DFT results

Compound; Symmetry; System; measured; Functional; Remark; Volume [Å³ per atom]
LaCoPtSi₂ (lanthanum cobalt platinum silicide); P4/nmm; spin-polarized, FM; -; r²SCAN; -; 17.2
Cu₄ReSeTe₃; Cm; -; -; PBEsol; -; 21.3
manganese tetraboride; Immm; (001) biaxial strain, ε = +1%; unstrained MnB4 (C2/m): volume = 7.33 Å³/atom (diffraction); PET-OMat-S (machine-learned potential); -; 7.4
AgCs₄Li₃Te₈Ti₂; C2; (001) biaxial strain, ε = +2%; -; PET-OMat-S (machine-learned potential); -; 38.8
fluorite TiO2; Fm-3m; -; TiO2 (P42/mnm): volume = 10.40 Å³/atom (diffraction); r²SCAN; -; 9.2
HfPd₂In intermetallic; P4/mmm; -; -; PET-OMat-S (machine-learned potential); -; 18.0
Cl₃Si; R-3; -; -; LDA; -; 25.4
Cu₂GeSe₈SiTl₂; C2; -; -; r²SCAN; -; 26.2
carbon disulfide; P-3m1; -; -; rVV10; -; 14.8
WCo3Si4; R3; -; -; PBEsol; -; 11.8
PtRhNiAl3; P4mm; -2.4% uniaxial strain along [110]; -; HISS+SOC; -; 12.9
Ge₃Sc₂Se₃Te₃; R3m; -; -; r2SCAN+rVV10; -; 26.7
NbW₃Ni₄Ge₄ (niobium tungsten nickel germanide); Pm; (001) biaxial strain, ε = +1.5%; -; PBEsol; -; 13.6
CrRu₂Rh₆ intermetallic; C2/m; -; -; r2SCAN+rVV10; -; 13.3
C₂N₄O₄S₃; C2/c; at p = 3 GPa; C2N4O4S3 (C2/c) at ambient pressure: volume = 15.61 Å³/atom (293 K, diffraction); LDA; -; 12.2
TiFe6Ge4Si2; P6/mmm; +3% uniaxial strain along [1-100]; -; PBEsol; doubtful; 12.5
NiAs-type IrSn; -; (11-20) biaxial strain, ε = -0.75%; unstrained IrSn (P63/mmc): volume = 19.05 Å³/atom (diffraction); BEEF-vdW; -; 20.1
C₁₄H₈ClNO₂; P2₁2₁2₁; at p = 3 GPa; C14H8ClNO2 (P212121) at ambient pressure: volume = 10.99 Å³/atom (294 K, diffraction); SCAN+rVV10; doubtful: the cell isn't fully relaxed; 8.8
RuCu3Al3; R3m; +1% uniaxial strain along [11-20]; -; PBEsol; -; 13.3
CoPd3; I4/mmm; -; -; PET-OMat-S (machine-learned potential); -; 14.4
Fr₃YLu₂S₆ (francium yttrium lutetium sulfide); C2/m; at p = 2 GPa; -; HSE06; -; 27.9
In2AlN3; P3m1; +0.5% uniaxial strain along [0001]; -; LAK; -; 14.3
Cd₃S₂Se₄Zn₃; Pm; (001) biaxial strain, ε = -0.8%; -; PET-MAD-S 1.6 (machine-learned potential); -; 24.3
EuCuAs (europium copper arsenide); I4₁md; -; -; SevenNet-0 (machine-learned potential); -; 21.6